We ran N12 on tetragonal AuNi2VS4 (P-42m, no. 111) (remark: doubtful: it includes the strain energy of another functional's geometry) and found that its formation energy is -0.46 eV/atom.
We ran SCAN+rVV10 on cubic BaNbO3 (+1% (111) biaxial strain) and found that its electronic density of states near the Fermi level (within about 0.2 eV) is 0.253 states/eV per atom, its E_strain is 2.522 meV/atom and its average in-plane normal stress (+ tensile, − compressive) is 3.167 GPa.
When monoclinic GdIn4 (P21/m, no. 11) is calculated with r²SCAN, the magnetic moment is 1.46 μB/atom.
We ran rev-vdW-DF2 on monoclinic BiS2 (C2/m, no. 12) and found that its theoretical Eg^dir is 0.900 eV.
We ran PET-OMat-S (machine-learned potential) on SrNiRuGe2 (I-4m2) (+0.8% biaxial strain in the (100) plane) and found that its volume per atom is 19.0 Å^3/atom.
We ran PET-OMat-S (machine-learned potential) on MnCo3 (P-6m2) and found that its elastic stiffness constant C44 is 91.59 GPa, its ν_VRH is 0.010, its longitudinal wave velocity of the polycrystalline aggregate is 4.859 km/s, its isotropic aggregate VS is 3.419 km/s and its θD from the mean sound velocity is 501.9 K.
When IrBiO4 (C2/c) is calculated with optB88-vdW, the electronic density of states near the Fermi level (within about 0.4 eV) is 0.569 states/eV per atom.
When rhombohedral In2Al3AsP4 (R3m, no. 160) is calculated with HSE06, the theoretical Eg^dir is 1.915 eV.
We ran MACE-MPA-0 (machine-learned potential) on tetragonal Hf2VIn (P4/mmm, no. 123) (-0.5% (001) biaxial strain) and found that its volume per atom is 19.7 Å^3/atom.
We ran r²SCAN on monoclinic Ca3RhCu (P21/m, no. 11) and found that its smallest first-neighbour distance of copper is 2.337 angstrom and its longest Cu bond length in the first coordination shell is 2.337 angstrom.
We ran r2SCAN+D3(BJ) on triclinic HfZrSn2Se8 (P-1, no. 2) and found that its lattice constant a is 6.621 angstrom, its cell length b is 7.567 angstrom, its cell length c is 7.664 angstrom, its theoretical density is 5.979 g/cm^3 and its average nearest-neighbour interatomic distance is 2.680 angstrom.
We ran PET-OMat-S (machine-learned potential) on tetragonal TaMn2Ga (P4/mmm, no. 123) and found that its volume per atom is 13.6 Å^3/atom.
When orthorhombic Co3Zn2B2 (Cmmm, no. 65) is calculated with MACE-MPA-0 (machine-learned potential), the bulk modulus K is 184 GPa.
We ran r²SCAN on ScZrP2 (Fd-3m) and found that its formation energy is -1.63 eV/atom.
We ran LDA on monoclinic In6NSb2PAs2 (Cm, no. 8) (+1.2% (001) biaxial strain) and found that its theoretical energy band gap is 0.00 eV.
When monoclinic AlNi2Cu5 (C2/m, no. 12) (under 20 GPa) is calculated with r²SCAN, the lattice constant a is 7.859 angstrom, the cell length b is 3.432 angstrom, the cell length c is 6.859 angstrom, the theoretical density is 9.223 g/cm^3, the average nearest-neighbour interatomic distance is 2.415 angstrom and the smallest first-neighbour distance of aluminum is 2.411 angstrom.
When Ti2MoC2 (P-6m2) is calculated with PET-OMAD-S (machine-learned potential), the formation energy is -0.56 eV/atom.
When InAl2BP4 (Imm2) is calculated with MACE-MPA-0 (machine-learned potential), the formation energy is 0.00 eV/atom.
When trigonal IrGe4 (P3121, no. 152) (-4.5% (0001) biaxial strain) is calculated with HISS, the theoretical energy band gap is 0.00 eV.
When triclinic In2AlGaSe6 (P1, no. 1) is calculated with PBEsol, the theoretical Eg^dir is 0.929 eV.
We ran vdW-DF-cx on tetragonal Y2TiCoSi2 (P-4m2, no. 115) and found that its theoretical energy band gap is 0.00 eV.
When MgMoO4 (C2/m) is measured, the optical gap is 4.97 eV (the energy at which the edge's Urbach tails converge, from 100 to 500 K, by optical absorption, on a single crystal). When beta-MgMoO4 (-0.75% (001) biaxial strain) is calculated with HSE06, the theoretical Eg^dir is 5.379 eV, the E_strain is 1.024 meV/atom and the average in-plane normal stress (+ tensile, − compressive) is -1.364 GPa.
When orthorhombic LaAuSbBi (Pmm2, no. 25) (uniaxial [001] strain of -2%) is calculated with r²SCAN, the electronic density of states near the Fermi level (within about 0.2 eV) is 0.346 states/eV per atom, the E_strain is 1.107 meV/atom and the σ (uniaxial, tension positive) is -0.666 GPa.
When rhombohedral CaBiSbB2O7 (R3, no. 146) is calculated with PBEsol, the volume per atom is 12.5 Å^3/atom.
We ran PBEsol on rhombohedral Co2NiMoO6 (R3, no. 146) (remark: doubtful) and found that its largest on-site spin moment is 1.890 μB.
When T′-La2CuO4 (I4/mmm, no. 139) (shear strain of +3.6% between the [100] and [001] directions) is calculated with PET-MAD-S 1.6 (machine-learned potential), the E_strain is 2.659 meV/atom and the shearing stress (τ) is 1.639 GPa.
When cubic VCo (Pm-3m, no. 221) (uniaxial [111] strain of -1.5%) is calculated with WC, the electronic density of states near the Fermi level (within about 0.2 eV) is 1.062 states/eV per atom, the mean Fermi velocity ⟨vF⟩ is 2.644 10⁵ m/s, the spin polarization P close to the Fermi level is 68.20 % and the largest on-site spin moment is 1.177 μB.
We ran r²SCAN on monoclinic Mg2Sb2O7 (C2/m, no. 12) and found that its formation energy is -2.04 eV/atom.
When tetragonal EuCo4P3 (P4/mmm, no. 123) (-2% (001) biaxial strain) is calculated with HSE06, the magnetic moment is 0.87 μB/atom.
When GaS (P63/mmc) at ambient pressure is measured, the smallest direct gap is 2.92 eV (modulated reflectance at room temperature). We ran HSE06+D3 on 2H-GaS (under 1 GPa) and found that its theoretical Eg^dir is 2.760 eV.
When unstrained V3Ni (A15, Pm-3n) is measured, the band gap is 0 eV (a metal, no gap). When V3Ni (Pm-3n) (-3% uniaxial strain along [111], other dimensions held) is calculated with PBEsol, the theoretical energy band gap is 0.00 eV.
We ran r²SCAN on tetragonal Sr5Bi2OSe (P4/mmm, no. 123) and found that its elastic stiffness constant C33 is 80.87 GPa, its elastic stiffness constant C44 is 23.37 GPa, its ν_VRH is 0.226, its longitudinal wave velocity of the polycrystalline aggregate is 3.789 km/s, its isotropic aggregate VS is 2.255 km/s and its θD from the mean sound velocity is 233.6 K.